Simulation summary

ZrHf3O8 in Pmmm, no. 47 / WC / calculated direct band gap: 3.633 eV
B2 ZrRu in Pm-3m, no. 221 / optB88-vdW / cell volume per atom: 17.4 A^3/atom; vs measured: volume = 17.16 Å³/atom (diffraction)
Fe2CoNi in Pmmm, no. 47, (100)-plane biaxial strain: +3%, cell clamped out of plane / DFT (PBE) / near-Fermi-level density of states (DOS, window half-width ≈ 0.2 eV): 0.996 states/eV per atom / mean Fermi speed: 2.946 10⁵ m/s / spin polarization ratio near the Fermi energy: -63.64 % / maximum atom-resolved spin moment: 2.647 Bohr magnetons
Cs2AgBiCl6 double perovskite / DFT-LDA / cell volume per atom: 29.2 A^3/atom; vs measured: volume = 31.43 Å³/atom (293 K, diffraction)
FeCo2Ni3 in C2/m, no. 12 / EAM (force field) / GH: 67.43 GPa / aggregate Young's modulus Y (VRH): 178.5 GPa
Sc2CO5 in Imm2 / PBE+D3(BJ) / cell volume per atom: 11.6 A^3/atom
2H beta-GaSe / rev-vdW-DF2 / cell volume per atom: 25.0 A^3/atom; vs measured: volume = 24.24 Å³/atom (diffraction)
Au2CdMnCl6 in R3 / DFT (PBE) / CBM effective mass: 0.41 mₑ
CuAu-ordered Ga2AsSb, (001) in-plane biaxial strain of +2.4% / r2SCAN meta-GGA / lowest optical phonon frequency at Γ (imaginary shown as negative): 69.07 cm⁻¹
PbCo2ZrO6 in P4/mmm, no. 123 / PBE+U (remark: doubtful) / magnetization M: 0.40 μ_B/atom
IrCo in R-3m, no. 166 / r2SCAN meta-GGA / unit-cell parameter a: 2.659 Å / c-axis length: 12.57 Å / mass per unit volume: 16.26 g/cm³ / mean nearest-neighbour (NN) spacing: 2.597 Å
Ti4InAlN2 in P-6m2, no. 187 / MACE-MPA-0 (machine-learned potential) / elastic stiffness c44: 89.79 GPa
RuNi3Si2 in P-3m1, no. 164 / DFT (PBE) / unit-cell parameter a: 3.930 Å / c-axis length: 5.182 Å / mass per unit volume: 7.986 g/cm³ / mean nearest-neighbour (NN) spacing: 2.373 Å
SnTiSi2O8 in Pmmm / RPBE / CBM effective mass: 0.58 mₑ
Mn2OSe in I-4m2, no. 119 / r2SCAN meta-GGA (remark: not the ground state) / magnetization M: 1.92 μ_B/atom
CoPtPdRu in Pmmm, no. 47 / LDA (VWN) / near-Fermi-level density of states (DOS, window half-width ≈ 0.2 eV): 1.640 states/eV per atom / mean Fermi speed: 2.912 10⁵ m/s / spin polarization ratio near the Fermi energy: -12.45 % / maximum atom-resolved spin moment: 1.652 Bohr magnetons